{"formula": "BeHg3TeS3", "sg": "R3m, no. 160", "xc": "PET-OMat-S (machine-learned potential)", "shear modulus (VRH average) [GPa]": 18.07, "aggregate Young's modulus Y (VRH) [GPa]": 47.55, "highest Γ-point phonon frequency of the simulation cell [cm-1]": 501.4, "mixing enthalpy with respect to P-43m BeHg3Te4 and P-43m BeHg3S4 [meV atom⁻¹]": 14.19, "polycrystalline Poisson's ratio ν (Hill average)": 0.316, "polycrystalline longitudinal sound velocity [km/s]": 3.150}
{"formula": "Ta3Mo2", "sg": "R-3m, no. 166", "xc": "EAM (force field)", "remark": "without LO-TO splitting", "maximum zone-center phonon frequency (no LO-TO splitting) [cm-1]": 219}
{"formula": "CaV2O6 (calcium metavanadate)", "sg": "C2/m, no. 12", "case": "+1% uniaxial strain parallel to [001]", "xc": "PBEsol", "V/N [Å³ per atom]": 15}
{"formula": "ordered Hf0.5Ti0.5SiS4", "sg": "I-4m2, no. 119", "xc": "PBEsol", "remark": "doubtful", "average ε_∞": 11.21, "directionally averaged long-wavelength refractive index": 3.348}
{"formula": "Sr2NbO4", "sg": "I4/mmm, no. 139", "xc": "MACE-MPA-0 (machine-learned potential)", "lowest optical-branch frequency at the BZ center (negative for an imaginary mode) [cm-1]": 62.22}
{"formula": "In5GaAs2Sb4", "sg": "C2", "case": "+1.5% biaxial strain in the (001) plane", "xc": "PET-OMAD-S (machine-learned potential)", "strain energy per atom [meV atom⁻¹]": 3.102, "average in-plane normal stress (+ tensile, − compressive) [GPa]": 1.040}
{"formula": "La2Ir2Zn", "sg": "Immm, no. 71", "case": "constrained to the La2Ni2Zn lattice", "xc": "r2SCAN", "N(E) within ~0.2 eV of E_F [states/eV per atom]": 0.672, "polarization-averaged intraband plasma energy [eV]": 4.412, "ρ × λ (directional average) [10⁻¹⁶ Ω m²]": 12.65}
{"formula": "O1-nickel dioxide", "sg": "P-3m1, no. 164", "xc": "LDA", "remark": "doubtful: it relaxed to a cell whose proportions differ from the given one's by over 8%", "lowest optical-branch frequency at the BZ center (negative for an imaginary mode) [cm-1]": 512.9}
{"formula": "Fr3HCl2", "sg": "P-3m1, no. 164", "xc": "PET-MAD-S 1.6+D3(BJ) (machine-learned potential)", "V/N [Å³ per atom]": 39}
{"formula": "ordered Cs0.5Rb1.5TlAgTe2", "sg": "Pm, no. 6", "xc": "PBE0-1/3", "lowest optical-branch frequency at the BZ center (negative for an imaginary mode) [cm-1]": 20.61}
{"formula": "SrCa2Au3", "sg": "P4/mmm, no. 123", "case": "constrained to the SrCa2Zn3 lattice", "xc": "MS-B86bl", "N(E) within ~0.2 eV of E_F [states/eV per atom]": 0.745}
{"formula": "ordered Cd0.5Zn0.5Se0.25Te0.75", "sg": "P-4m2, no. 115", "xc": "MACE-MPA-0 (machine-learned potential)", "shear modulus (VRH average) [GPa]": 16.07, "aggregate Young's modulus Y (VRH) [GPa]": 42.77, "C11 [GPa]": 68.13, "C12 [GPa]": 20.69, "C13 [GPa]": 36.19, "C33 [GPa]": 57.56}
{"formula": "YPt2Al", "sg": "P6_3/mmc, no. 194", "xc": "HSE06", "N(E) within ~0.2 eV of E_F [states/eV per atom]": 0.483}
{"formula": "2H delafossite copper aluminum oxide", "case": "(11-20) in-plane biaxial strain of -3.6%", "xc": "PBEsol", "V/N [Å³ per atom]": 9, "expt.": "unstrained CuAlO2 (P63/mmc): volume = 9.99 Å³/atom (diffraction)"}
{"formula": "Mg2YAu2", "sg": "I4/mmm, no. 139", "xc": "r2SCAN", "V/N [Å³ per atom]": 21}
{"formula": "MoAg2Cu", "sg": "I4/mmm", "xc": "HSE06", "lowest optical-branch frequency at the BZ center (negative for an imaginary mode) [cm-1]": 135.5}
{"formula": "In2Al2N3Sb", "sg": "Pm", "xc": "HSE06", "formation energy per atom [eV per atom]": -0.2}
{"formula": "Sr2ZnAsBi", "sg": "P21/m", "xc": "r2SCAN+D3(BJ)", "theoretical minimum vertical band gap [eV]": 0.507}
{"formula": "FrCsAt2", "sg": "P4/mmm, no. 123", "case": "(001) in-plane biaxial strain of -1.6%", "xc": "PBEsol", "static dielectric constant": 8}
{"formula": "InS", "sg": "R-3m", "xc": "rev-vdW-DF2", "lowest optical-branch frequency at the BZ center (negative for an imaginary mode) [cm-1]": 45.03, "average κ_L at room temperature [W/mK]": 9.066, "300 K lattice thermal conductivity (LTC) transverse to the c axis [W/mK]": 12.62, "phonon thermal conductivity along the c-axis at room temperature [W/mK]": 1.948, "mean phonon thermal conductivity κ_ph at room temperature, excluding phonon-isotope scattering [W/mK]": 9.130}
{"formula": "Bi2ScAlO6", "sg": "R3, no. 146", "xc": "MACE-MPA-0 (machine-learned potential)", "transverse elastic wave velocity in the polycrystal [km/s]": 2.595, "Debye temperature Θ_D from the average sound velocity [K]": 366.3}
{"formula": "Ti2RuZn", "sg": "P4/mmm, no. 123", "case": "+2% uniaxial strain parallel to [001]", "xc": "rev-vdW-DF2", "V/N [Å³ per atom]": 15}
{"formula": "LiAg3HfSe4", "sg": "P-43m, no. 215", "xc": "DD-r2SCANH", "theoretical electronic band gap [eV]": 2.7}
{"formula": "Zr2PtAl3", "sg": "Cmmm, no. 65", "xc": "HSE06", "Debye temperature Θ_D from the average sound velocity [K]": 407.9}